First-principles data

formula	symmetry	case	method	remark	result	measured
AgClF	Cmmm	-	r2SCAN	the magnetic order is undecided	highest magnetic moment on any atom 0.45 Bohr magnetons; magnetisation μ_0M 0.17 T; unsigned degree of spin polarisation at E_F 6 %; energy of the lowest non-ferromagnetic order relative to the ferromagnetic state 1 meV per magnetic atom	-
KPtO2	P2/m	species: H2O	r2SCAN+rVV10	-	energy liberated on incorporation of H2O 1.24 eV per molecule; first-step H2O uptake by mass 8.1 %	-
BaEu2TiO5	Immm	-	r2SCAN	-	rigidity modulus 64 GPa; elastic modulus (E) 165 GPa	-
FeMoO5	P-1	-	r2SCAN+U	-	calculated density 4.14 g/cc; energy relative to competing phases 174 meV per atom	-
NaB3CN2	Amm2	-	r2SCAN	-	rigidity modulus 70 GPa; elastic modulus (E) 174 GPa	-
BaEuSiO4	Cm	-	PBE	-	net spin moment 1.00 μ_B/atom	-
InSiI5	Cmme	-	r2SCAN+rVV10	-	calculated density 4.01 g/cc; energy relative to competing phases 145 meV per atom; cohesion energy 2.46 eV per atom	-
RbTiI3	Pnma	-	r2SCAN+rVV10	-	ΔE_f -1.24 eV per atom	-
Ta6GaSn	Pm-3	-	PBE	-	compression modulus 179 GPa	-
Co5Ni4Be11	P4/mmm	-	r2SCAN	-	net spin moment 0.00 μ_B/atom	-
Fe5B2P	I4/mcm	-	PBE	-	highest magnetic moment on any atom 1.96 Bohr magnetons; magnetisation μ_0M 1.30 T; unsigned degree of spin polarisation at E_F 39 %; energy of the lowest non-ferromagnetic order relative to the ferromagnetic state 19 meV per magnetic atom	ordered moment = 1.73 μB (tetragonal, for Fe, magnetization), saturation moment per atom = 1.075 μB (tetragonal Cr5B3-type, single crystal, magnetisation)
NaW2O6	P4/mmm	-	PBEsol, harmonic	-	PBEsol frequency of the lowest zone-center optical mode (imaginary given as negative) 61 cm⁻¹; highest Γ-point phonon frequency without LO-TO splitting (PBEsol) 834 cm⁻¹; lowest phonon frequency at cell-doubling q-points (PBEsol, negative if imaginary) -33 cm⁻¹; most negative imaginary-mode wavenumber calculated with the PBEsol functional (0 if none) -33 cm⁻¹; ω_max (PBEsol phonons) 981 cm⁻¹	-